First-principles data

| crystal | symmetry | system | lab value | method | result |
|---|---|---|---|---|---|
| CdGdO2Br | P2_1/m, monoclinic | - | - | PBE+U | lattice constant a 6.614 angstrom; b 4.233 angstrom; lattice parameter c 8.087 angstrom; angle between the a and c axes of the conventional cell 90.50 ° |
| 4H-copper | P6_3/mmc, hexagonal | - | Cu (fcc, Fm-3m): density 8.9 g/cm³ | PBEsol | lattice constant a 2.517 angstrom; lattice parameter c 8.275 angstrom; crystal density 9.299 g/cm3; average nearest-neighbor distance 2.517 angstrom |
| orthorhombic calcium chloride | Pnnm, orthorhombic | - | a = 6.261, b = 6.429, c = 4.167 Å (298 K, X-ray powder diffraction, on the paper's own axes), density 2.152 g/cm³ (hydrophilite, given as specific gravity) | PBEsol | lattice constant a 6.216 angstrom; b 6.421 angstrom; lattice parameter c 4.130 angstrom; crystal density 2.236 g/cm3; average nearest-neighbor distance 2.720 angstrom |
| SbGaSe2Te | - | ultrathin sheet | - | PBEsol | lattice constant a 3.910 angstrom; average nearest-neighbor distance 2.747 angstrom; geometric thickness (center to center of the outermost atoms) 6.566 angstrom; minimum distance from Sb to its nearest neighbors 2.911 angstrom; maximum first-shell Sb–neighbour separation r_max 2.925 angstrom |
| manganese disulfide | Pnma, orthorhombic | - | MnS2 (hauerite, Pa-3): density 3.5 g/cm³ (specific gravity of natural mineral) | PBEsol | lattice constant a 11.44 angstrom; b 3.256 angstrom; lattice parameter c 5.021 angstrom; crystal density 4.226 g/cm3; average nearest-neighbor distance 2.245 angstrom |
| ordered ZnS0.5Se0.5 | P3m1, trigonal | (0001) plane strained biaxially by -0.8% | - | r2SCAN | lattice constant a 3.870 angstrom; lattice parameter c 12.88 angstrom; crystal density 4.807 g/cm3; average nearest-neighbor distance 2.366 angstrom; minimum distance from Se to its nearest neighbors 2.410 angstrom; maximum first-shell Se–neighbour separation r_max 2.454 angstrom |
| VNbN2 | Pmm2, orthorhombic | - | - | r2SCAN | lattice constant a 2.769 angstrom; b 2.860 angstrom; lattice parameter c 4.923 angstrom; crystal density 7.321 g/cm3; average nearest-neighbor distance 2.132 angstrom |
| aluminum nitride | - | -1.6% strain applied along the [0001] axis | unstrained AlN (P63mc): a = 3.112, c = 4.982 Å (300 K), density 3.2 g/cm³ (theoretical density) | PBE | lattice constant a 3.147 angstrom; lattice parameter c 4.948 angstrom; crystal density 3.209 g/cm3; average nearest-neighbor distance 1.903 angstrom; minimum distance from N to its nearest neighbors 1.903 angstrom; maximum first-shell N–neighbour separation r_max 1.906 angstrom |